We ran PBE on a neutral Zr antisite on the W site in cubic Laves phase ZrW2 (24-atom cell) and found that its DOS near E_F (about ±0.4 eV) is 0.581 states/eV per atom.

We ran PW91 on Y3Ru(010) surface (space group Pnma, #62) (13.6 Å film) (remark: doubtful: it includes the strain energy of another functional's geometry) and found that its surface energy γ is 1.10 J/m^2.

We ran SCAN on Sr3As4 (space group Fdd2, #43) (remark: doubtful: it includes the strain energy of another functional's geometry) and found that its enthalpy of formation is -1.12 eV per atom.

We ran PBEsol on anti-ThCr2Si2-type La2BiO2 and found that its enthalpy of formation is -2.76 eV per atom.

When KRbHfCl6 (space group F-43m, #216) is calculated with PBE, the cell volume per atom is 30.8 Å^3/atom.

We ran PBEsol on ordered SnGe0.5Si1.5N4 (space group R3m, #160) and found that its incompressibility is 232 GPa.

As measured, bulk GaSe (P63/mmc) has a smallest direct gap of 1.97 eV (powder, diffuse reflectance). We ran LDA+SOC on an atomically thin sheet of beta-gallium(II) selenide (space group P6_3/mmc, #194) (1 layer) and found that its calculated direct band gap is 1.976 eV.

We ran PBEsol on CrPd3Co2O6(010) surface (space group C2/m, #12) (8.5 Å film) and found that its surface energy γ is 1.55 J/m^2.

Experimentally, undoped Nb2O5 (phase not stated) has a band gap of 3.48 eV. When W substituting for Nb in Nb2O5 (space group Pbam) (1 in 8) is calculated with r²SCAN, the calculated maximum bandgap in the neighbourhood of the Fermi energy is 2.977 eV and the calculated gap between the highest occupied and lowest unoccupied levels is 0.000 eV.

Measurements on MnPtSb (F-43m) find a volume of 19.86 Å³/atom (diffraction). When C1b MnPtSb is calculated with PBE, the cell volume per atom is 20.1 Å^3/atom.

We ran r²SCAN on a neutral C self-interstitial in Hf2ZrC3 (space group P-3m1, #164) (24-atom cell, from the pure elements) and found that its E_f is 4.25 eV.

When ordered Ti0.5Zr0.5(100) surface (space group Pmmn, #59) (10.7 Å film) is calculated with PBEsol, the DOS near E_F (about ±0.2 eV) is 1.302 states/eV per atom.

We ran optB88-vdW on an atomically thin sheet of ordered In0.5Ga0.5S (space group P6_3mc, #186) (2 layers) and found that its calculated direct band gap is 1.535 eV.

We ran LDA on Al at the Cd position in ordered Cd0.5Hg0.5S (space group R3m, #160) (1 in 7) and found that its substitutional energy is -0.72 eV.

In the lab, WN (phase not stated) shows a work function of 5 eV. When tungsten mononitride(10-10) surface (space group P6_3mc, #186) (10.0 Å film) is calculated with PBEsol, the WF is 4.88 eV.

When FeNiB(110) surface (space group Fmmm, #69) (5.3 Å film) is calculated with LDA, the DOS near E_F (about ±0.2 eV) is 0.719 states/eV per atom, the spin polarization around the Fermi energy is -44.82 % and the maximum atom-resolved spin moment is 2.995 μB.

We ran PBE on strontium subnitride(11-20) surface (space group R-3m, #166) (9.5 Å film) and found that its DOS near E_F (about ±0.2 eV) is 0.399 states/eV per atom.

When GaAlS3(010) surface (space group C2/m, #12) (3.6 Å film) is calculated with HSE06@PBE, the calculated E_gap is 2.55 eV.

We ran mBJ on MgNiF4 (space group Cmmm) and found that its total magnetic moment per atom is 0.33 μB/atom.

When a thin film exposing the (010) face of HfSnO4 (about 7 Å thick ({100} on the underlying tetragonal axes), with Se for the outermost O) is calculated with PBEsol, the ionization potential is 5.78 eV.

When the (100) surface of monoclinic AlNbO4 (space group C2/m) (17.5 Å film) is calculated with PBE, the surface energy γ is 1.37 J/m^2.

We ran r2SCAN+D4 on the neutral Se vacancy (site 2 of 2) in Bi3SbSe2Te4 (space group Cm, #8) (30-atom cell, from the pure elements) (remark: doubtful: it includes the strain energy of another functional's geometry) and found that its E_f is 1.89 eV.

We ran PBE+D3 on SiAl2 (space group P-3m1, #164) and found that its DOS near E_F (about ±0.2 eV) is 0.392 states/eV per atom and its average Fermi velocity is 13.79 10⁵ m/s.

We ran r2SCAN+rVV10 on N at the O position in anatase-type zirconium oxide (1 in 20) and found that its total spin magnetic moment of the cell is 1 μB and its maximum atom-resolved spin moment is 0.642 μB.